With PET-OMat-S (machine-learned potential), we obtain for a neutral Al monovacancy (site 1 of 3) in Al3B5N8 [Cm] (32-atom cell, chemical potentials of the pure elements) a formation energy E_f of 6.81 eV.
With DFT-r2SCAN, we obtain for ordered Sc0.8In0.2N [Immm] a heat of formation of -1.74 eV atom⁻¹.
With DFT-r2SCAN, we obtain for the (100) ordered Ta0.5Nb0.5P surface [Imm2] (10.0 Å thick film) (remark: doubtful: it includes the strain energy of another functional's geometry) a γ_surf of 2.85 J m⁻².
With DFT-PBE, we obtain for the (100) surface of SrAgSeF [P4/nmm] (10.5 Å film) a VBM depth below vacuum of 3.79 eV.
With DFT-HSE06, we obtain for a neutral Te monovacancy in 2H-molybdenum ditelluride (24-atom supercell) a theoretical largest spacing between adjacent energy levels near the Fermi level of 0.491 eV and a theoretical E_gap (HOMO-LUMO) of 0.491 eV. Experiment gives undoped MoTe2 (2H, P63/mmc) a band gap of 0.88 eV (300 K, infrared measurement at ambient conditions).
With DFT-PBE, we obtain for the (10-10) wurtzite gallium phosphide surface [P6_3mc] (6.7 Å thick film) an electron affinity of 3.77 eV. Experimentally, GaP (F-43m) has an electron affinity of 4 eV (300 K).
Calculations on a sheet of TiMoS4 [Cm] (2 layers) with PBE+D3(BJ) yield an average nearest-neighbour interatomic distance of 2.399 Å, a thickness excluding van der Waals radii of 8.941 Å and a mean interlayer spacing ⟨d⟩ of 5.850 Å.
Calculations on the (10-10) surface of Au5CuSn6 [P-3m1] (3.7 Å film) with DFT-PBEsol yield a work function Φ of 4.40 eV.
With DFT-PBEsol, we obtain for ordered Hf0.5Ti0.5N [P4/mmm] an electronic density of states near the Fermi level (within about 0.4 eV) of 0.396 states/eV per atom.
With revPBE, we obtain for Bi substituting for Sn (site 2 of 2) in Sn3GeO8 [Immm] (1 in 6) (remark: doubtful) a total spin moment per cell of 0.075 μB and a maximum local spin moment of 0.014 μB.
Calculations on the (001) surface of rock-salt BaSe [Fm-3m] (16.4 Å film) with WC yield an electron affinity of 2.47 eV. When BaSe (cubic, Fm-3m) is measured, the electron affinity is 0.95 eV (298 K).
With DFT-PBEsol, we obtain for ZrTiSr2O6 [P4/mmm] a mass per unit volume of 5.255 g/cm3, an average nearest-neighbour interatomic distance of 2.142 Å, a lattice parameter a of 5.664 Å, a lattice parameter c of 4.041 Å and an average nearest-neighbor distance around Sr (CN = 12) of 2.841 Å.
Calculations on the (11-20) AlGaNP surface [P3m1] (7.0 Å thick film) with PET-OMat-S (machine-learned potential) yield a γ_surf of 0.33 J m⁻².
Calculations on InMo6As [Pm-3] with DFT-PBE yield an electronic density of states near the Fermi level (within about 0.4 eV) of 0.524 states/eV per atom.
With MACE-MPA-0 (machine-learned potential), we obtain for a neutral Ti monovacancy in PdTiSi2 [Pmc2_1] (32-atom cell, chemical potentials of the pure elements) a formation energy E_f of 1.85 eV.
Calculations on Cd substituting for In in InTlP2 [Cm] (biaxial ε∥ = -2% in (11-20) ({110} in cubic indices), 1/9 substitution) with WC (remark: doubtful: it includes the strain energy of another functional's geometry) yield a substitution energy E_sub of 0.87 eV.
With DFT-PBEsol, we obtain for the (11-20) NiCoSi4 surface [R-3m] (7.5 Å thick film) a γ_surf of 1.78 J m⁻².
With PET-OMat-S (machine-learned potential), we obtain for a neutral Ru monovacancy in Ru2ThGe2 [I4/mmm] (25-atom cell, chemical potentials of the pure elements) a formation energy E_f of 1.24 eV.
With PBE0, we obtain for In2Al3As5 [C2] a theoretical largest spacing between adjacent energy levels near the Fermi level of 2.435 eV and a theoretical E_gap (HOMO-LUMO) of 2.435 eV.
Calculations on Li4SiGeO6 [Cm] with MACE-MPA-0 (machine-learned potential) yield a vt (polycrystal) of 4.002 km s⁻¹ and a Debye temperature derived from elastic moduli of 600.0 K.
Calculations on a two-dimensional structure of Hf3S5Se [Cm] (2-layer-thick film) with PBE+D3(BJ) yield a mh* (harmonic average over directions) of 0.233 m₀.
With MACE-MPA-0 (machine-learned potential), we obtain for a neutral Ge vacancy (site 6 of 6) in SnSiGe2 [P3m1] (36-atom cell, from the pure elements) a formation energy E_f of 0.88 eV.
With DFT-PBEsol, we obtain for Y2TaNbO8 [C2] a mh* (harmonic average over directions) of 1.808 m₀ and a mixing enthalpy with respect to C2/c YNbO4 and C2/c YTaO4 of 0.469 meV/atom.
With DFT-PBE, we obtain for a neutral Ge vacancy in PdNiGeSi [P21/m] (32-atom cell, from the pure elements) (remark: doubtful: it includes the strain energy of another functional's geometry) a formation energy E_f of 1.03 eV.